| compound | space group | system | experiment | functional | result |
|---|---|---|---|---|---|
| titanium niobium carbide (TiNbC2) | P4/mmm, tetragonal | - | - | DFT-PBEsol | density of states within about 0.2 eV of the Fermi level 0.317 states/eV per atom; mean Fermi velocity 6.305 10⁵ m/s; shear modulus (Hill average) 213.2 GPa; Young's modulus (Hill average) 515.7 GPa; elastic constant C11 570.0 GPa; elastic constant C12 194.1 GPa |
| rutile-type iridium dioxide | - | - | - | DFT-PBE | density of states within about 0.2 eV of the Fermi level 0.500 states/eV per atom |
| nickel antimonide | P6_3/mmc, hexagonal | with the lattice vectors of NiAs | - | DFT-PBE | density of states within about 0.2 eV of the Fermi level 0.326 states/eV per atom; mean Fermi velocity 8.845 10⁵ m/s; largest spin moment on one atom 0.000 μB |
| tetra-auricupride (CuAu) | - | (001) plane strained biaxially by +1.5%, remaining dimensions unchanged | - | DFT-PBEsol | density of states within about 0.2 eV of the Fermi level 0.315 states/eV per atom; mean Fermi velocity 11.00 10⁵ m/s; Drude plasma energy (mean over directions) 8.438 eV; Drude plasma energy (in the basal plane) 8.527 eV; Drude plasma energy (along c) 8.257 eV; resistivity times mean free path, ρλ (mean over directions) 7.985 10⁻¹⁶ Ω m² |
| BaCd intermetallic | Pm-3m, cubic | - | - | WC | density of states within about 0.2 eV of the Fermi level 0.708 states/eV per atom; mean Fermi velocity 6.332 10⁵ m/s; Drude plasma energy (mean over directions) 4.674 eV; resistivity times mean free path, ρλ (mean over directions) 15.14 10⁻¹⁶ Ω m² |
| calcium palladium silicide (CaPd2Si2) | I4/mmm, tetragonal | with the lattice vectors of CaPd2As2 | - | DFT (r2SCAN) | density of states within about 0.2 eV of the Fermi level 0.504 states/eV per atom |
| rock-salt lanthanum monoselenide | Fm-3m, cubic | (001) plane strained biaxially by +1.5%, remaining dimensions unchanged | - | DFT-PBEsol | density of states within about 0.2 eV of the Fermi level 0.625 states/eV per atom; mean Fermi velocity 6.564 10⁵ m/s; Drude plasma energy (mean over directions) 5.348 eV; Drude plasma energy (in the basal plane) 5.292 eV; Drude plasma energy (along c) 5.458 eV; resistivity times mean free path, ρλ (mean over directions) 12.07 10⁻¹⁶ Ω m² |
| Ti2CS MAX phase | - | - | - | DFT-PBEsol | density of states within about 0.2 eV of the Fermi level 0.238 states/eV per atom |
| hcp osmium | - | 6 GPa | Os (P63/mmc) at ambient pressure: shear modulus = 275.2 GPa (single crystal, Hill average of measured single-crystal constants), Young's modulus = 675.2 GPa (single crystal, Hill average of measured single-crystal constants), C11 = 749.5 GPa (single crystal, 300 K), C12 = 229.9 GPa (single crystal, 300 K) | DFT-PBE | density of states within about 0.2 eV of the Fermi level 0.603 states/eV per atom; mean Fermi velocity 7.854 10⁵ m/s; shear modulus (Hill average) 272.5 GPa; Young's modulus (Hill average) 676.8 GPa; elastic constant C11 786.8 GPa; elastic constant C12 253.2 GPa |
| bcc thallium metal | - | - | - | DFT (r2SCAN) | density of states within about 0.2 eV of the Fermi level 0.465 states/eV per atom; mean Fermi velocity 12.34 10⁵ m/s |
| Cu3Sn | P63/mmc | on the lattice of Ni3Sn | - | DFT-PBEsol | density of states within about 0.2 eV of the Fermi level 0.240 states/eV per atom |
| Heusler InNi2Zr | Fm-3m, cubic | - | - | SCAN | density of states within about 0.2 eV of the Fermi level 0.752 states/eV per atom; mean Fermi velocity 3.612 10⁵ m/s |